First-principles data

orthorhombic BeSiN2 [Pna21]; DFT-HSE06; me*: 0.45 m0
HfV2N3 [P21/m]; DFT-r2SCAN; heat of formation: -1.4 eV per atom
ZrMnPt2 [P4/mmm], on the lattice of ZrMnRh2; DFT-r2SCAN; density of states within about 0.4 eV of the Fermi energy: 0.703 states/eV per atom; largest local spin magnetic moment μ_spin: 3.774 Bohr magnetons
In2Al4As3P3 [P3m1], +1.5% biaxial strain in the (0001) plane, other dimensions held; DFT-HSE06; mean nearest-neighbor separation: 2.439 Å; shortest As nearest-neighbour distance: 2.454 Å; longest center-to-vertex distance in the As coordination polyhedron: 2.652 Å
YSc3Pd8Cu4 [Immm]; DFT-r2SCAN; volume per atom: 16 Å³/atom
TiS2, sheet; GFN1-xTB (tight binding); lowest ω_opt(Γ) (< 0 if imaginary): 193.9 cm⁻¹
FeSn8 [P-62m]; r2SCAN+rVV10; volume per atom: 25 Å³/atom
AuTaF6 [P42/mcm]; LDA (VWN); calculated smallest direct gap: 1.486 eV
Pb5ZnSe6 [C2/m], +3% uniaxial strain along [001], other dimensions held; DFT-r2SCAN (remark: doubtful); me*: 0.20 m0
ordered In0.25Ga0.75P0.25As0.75 [Pmm2]; PET-MAD-S 1.6 (machine-learned potential); heat of formation: -0.4 eV per atom
ordered In0.5Al0.5BAs2 [I-42m]; DFT-PBEsol; elastic modulus C33: 173.6 GPa; elastic modulus C44: 64.10 GPa; isotropic Poisson ratio (VRH): 0.250; calculated Vickers hardness (empirical relation): 8.065 GPa; isotropic aggregate VP: 5.629 km s⁻¹; transverse elastic wave velocity in the polycrystal: 3.249 km s⁻¹
Ag4BaAs2 [R-3m]; DFT-r2SCAN; heat of formation: -0.4 eV per atom
AgCrTeF2 [P4/mmm], spins parallel; DFT-PBEsol; a-axis length: 3.909 Å; unit-cell edge length c: 5.715 Å; mass density: 6.188 g/cc; mean nearest-neighbor separation: 2.278 Å
Pb3Hg2S2Te3 [Cm]; DFT-r2SCAN (remark: doubtful: the gap is so narrow that the bands may be crossed or inverted); calculated smallest direct gap: 0.818 eV
YPdAu4 [Cmcm]; DFT-PBEsol; volume per atom: 18 Å³/atom
C8H7BrO2 [P-1], at 8 GPa; r2SCAN+D3(BJ); a-axis length: 6.641 Å; length of lattice vector b: 6.719 Å; unit-cell edge length c: 7.276 Å; mass density: 2.487 g/cc; mean nearest-neighbor separation: 1.180 Å; shortest C nearest-neighbour distance: 1.073 Å [experimental value: C8H7BrO2 (P-1): a = 7.11, b = 7.747, c = 7.835 Å (single crystal, 173 K, single-crystal X-ray diffraction, on the paper's own axes)]